{"formula": "Cd2 Pb1 Rb2 Se4", "sg": "C2/m", "case": "uniaxial [010] strain of +2%", "xc": "DFT-r2SCAN", "a [angstrom]": 16.55, "length of lattice vector b [angstrom]": 4.491, "c [angstrom]": 8.186, "volumetric mass density [g/cc]": 5.316, "mean NN distance [angstrom]": 2.890, "shortest bond length from Cd to its first coordination sphere [angstrom]": 2.583}
{"formula": "Mo1 Se1 Te3 Ti1", "sg": "P3m1", "xc": "r2SCAN+rVV10", "a [angstrom]": 3.570, "c [angstrom]": 13.76, "volumetric mass density [g/cc]": 6.621, "mean NN distance [angstrom]": 2.689}
{"formula": "In3 N2 P1", "sg": "P3m1", "case": "uniaxial [11-20] strain of +2%", "xc": "DFT-r2SCAN", "a [angstrom]": 3.735, "c [angstrom]": 18.33, "volumetric mass density [g/cc]": 5.971, "mean NN distance [angstrom]": 2.246, "shortest bond length from In to its first coordination sphere [angstrom]": 2.167, "maximum distance from In to its first-shell neighbors [angstrom]": 2.515}
{"formula": "wurtzite ZnO", "sg": "P63mc", "case": "-0.8% biaxial strain in the (11-20) plane", "xc": "DFT-r2SCAN", "a [angstrom]": 3.227, "c [angstrom]": 5.189, "volumetric mass density [g/cc]": 5.723, "mean NN distance [angstrom]": 1.970, "shortest bond length from O to its first coordination sphere [angstrom]": 1.970, "maximum distance from O to its first-shell neighbors [angstrom]": 1.980, "expt.": "unstrained ZnO (P63mc): a = 3.249, c = 5.206 Å (298 K, diffraction); unstrained ZnO (zincite, P63mc): density 5.61 g/cm³"}
{"formula": "Re1 Ti1", "sg": "Pm-3m", "xc": "DFT-r2SCAN", "a [angstrom]": 3.105, "volumetric mass density [g/cc]": 12.98, "mean NN distance [angstrom]": 2.689, "expt.": "a = 3.104 Å (diffraction)"}
{"formula": "Cd3 Mg1 S2 Se2", "sg": "R-3m", "xc": "DFT-r2SCAN", "a [angstrom]": 3.896, "c [angstrom]": 38.31, "volumetric mass density [g/cc]": 5.774, "mean NN distance [angstrom]": 2.742}
{"formula": "B3 N2 P1", "sg": "I-4m2", "case": "at 20 gigapascals", "xc": "DFT-r2SCAN", "a [angstrom]": 2.723, "c [angstrom]": 11.63, "volumetric mass density [g/cc]": 3.519, "mean NN distance [angstrom]": 1.639, "shortest bond length from N to its first coordination sphere [angstrom]": 1.600, "maximum distance from N to its first-shell neighbors [angstrom]": 1.603}
{"formula": "Al1 In1 N4 Sc2", "sg": "R-3m", "xc": "DFT-r2SCAN", "a [angstrom]": 3.155, "c [angstrom]": 30.56, "volumetric mass density [g/cc]": 5.442, "mean NN distance [angstrom]": 2.200, "shortest bond length from N to its first coordination sphere [angstrom]": 2.139, "maximum distance from N to its first-shell neighbors [angstrom]": 2.291}